According to DFT (PBEsol), monoclinic Ga$_{4}$NP$_{2}$As [Pm, #6] (remark: without LO-TO splitting) has a highest phonon wavenumber at q = 0 (without LO–TO splitting) of 550 cm-1. According to DFT (PBEsol), NbO [Pm-3m] (+3% biaxial strain in the (110) plane) has a lowest zone-center optical phonon frequency (negative if imaginary) of 126.5 cm-1. At the PET-OMat-S (machine-learned potential) level, SrGa2Ge2 [P-3m1] shows a volume per atom of 24.2 Å³ per atom. According to r2SCAN meta-GGA, RbHS [Cmcm] (at 3 GPa, started as Ama2) has a static dielectric constant ε$_{0}$ of 5.7. At the TM level, Nb3MoRu2 [P4/mmm] shows a volume per atom of 16.0 Å³ per atom. At the r2SCAN meta-GGA level, orthorhombic NaIO$_{3}$ [Pmn2$_{1}$, #31] shows a volume per atom of 17.6 Å³ per atom. Experimentally, NaIO3 (Pna21) has a volume of 14.94 Å³/atom (diffraction). At the DFT (PBEsol) level, cubic TiRuNiAl [F-43m, #216] shows a lowest zone-center optical phonon frequency (negative if imaginary) of 196.7 cm-1, an e-ph coupling constant of 0.294 and an electron mean free path λ (300 K) of 5.146 nm. According to HSE12s, orthorhombic MgScInZn [Pmmm, #47] has a compression modulus of 62 GPa. At the r2SCAN+rVV10 level, cubic LiHfPtAl [F-43m, #216] shows a directional harmonic mean hole mass ⟨1/m$_{h}$*⟩⁻¹ of 0.697 mₑ. At the r2SCAN meta-GGA level, rhombohedral BeCd$_{2}$ZnTe$_{4}$ [R3m, #160] shows a volume per atom of 30.3 Å³ per atom. At the PBEsol+DMFT level, orthorhombic YCo$_{2}$GeAs [Fmm2, #42] shows a highest long-lived on-site d-electron moment in the paramagnetic (PM) phase of 0.400 Bohr magnetons, a largest instantaneous d-shell moment m$_{inst}$ of 1.416 Bohr magnetons and a ratio of the quasiparticle effective mass to the band mass of 1.740. According to DFT-LDA, monoclinic HfS$_{3}$ [P2$_{1}$/m, #11] (applied [100]–[010] shear of +5.4%) has a total energy per atom referenced to zero strain of 6.293 meV per atom and a stress in shear of 1.966 GPa. According to HSE06 hybrid DFT, hexagonal YAgAs [P6$_{3}$/mmc, #194] (fixed YPdAs cell) has an average DOS within approximately ±0.2 eV of the Fermi level of 0.506 states/eV per atom. At the DFT-LDA level, orthorhombic Sb2Se3 [Pnma] (+2% uniaxial strain along [001]) shows a volume per atom of 25.8 Å³ per atom. When unstrained Sb2Se3 (Pnma) is measured, the volume is 27.09 Å³/atom (diffraction). At the HSE06+D3 level, rhombohedral CaMgBiBr [R-3m, #166] (fixed CaMgBiI cell) shows a lowest zone-center optical phonon frequency (negative if imaginary) of 32.90 cm-1. At the r2SCAN+SOC level, orthorhombic ZrNbW$_{2}$N$_{2}$ [Amm2, #38] shows a ΔH$_{f}$ of -0.60 eV per atom. According to PET-MAD-S 1.6 (machine-learned potential), orthorhombic Sc$_{4}$Pd$_{4}$Ag$_{3}$Au [Imm2, #44] has a compression modulus of 103 GPa. According to r2SCAN+rVV10, orthorhombic Ni$_{2}$Ge [Pmmn, #59] has a ΔH$_{f}$ of -0.24 eV per atom. Experiment gives Ni2Ge (Pnma) a formation enthalpy of -110.1 kJ/mol. According to vdW-DF2, hexagonal diamond Sn [P63/mmc] (-1.5% biaxial strain in the (0001) plane) has a computed band gap of 0.00 eV. Measurements on unstrained Sn (Fd-3m) find a band gap of 0 eV (at an unstated temperature). At the optB88-vdW level, rhombohedral Sr$_{2}$Pd$_{3}$Ge [R-3m, #166] shows an average DOS within approximately ±0.2 eV of the Fermi level of 0.430 states/eV per atom. At the r2SCAN meta-GGA level, rhombohedral CdLaAg$_{2}$ [R-3m, #166] shows a volume per atom of 23.8 Å³ per atom. At the r2SCAN meta-GGA level, rhombohedral Al$_{4}$C$_{3}$ (under uniaxial strain of -4.5% in the [1-100] direction) shows a total energy per atom referenced to zero strain of 23.40 meV per atom and a stress along the uniaxial loading direction (positive for tension) of -14.59 GPa. At the PET-OMat-S (machine-learned potential) level, SiGe [Amm2] (on the lattice of SiSn) (remark: without LO-TO splitting) shows a highest phonon wavenumber at q = 0 (without LO–TO splitting) of 346 cm-1. In experiments on Si0.5Ge0.5 (diamond-type random alloy, Fd-3m), the highest zone-centre phonon is 490 cm⁻¹ (film, 300 K, Raman scattering). According to HSE06 hybrid DFT, trigonal RbLiPtF$_{6}$ [P312, #149] has a calculated density of 4.385 g/cm³, an average nearest-neighbor distance of 2.048 angstrom, a unit-cell parameter a of 5.324 angstrom, a unit cell dimension c of 6.194 angstrom and a mean bond length between the Li site and its 6 nearest neighbours of 2.086 angstrom.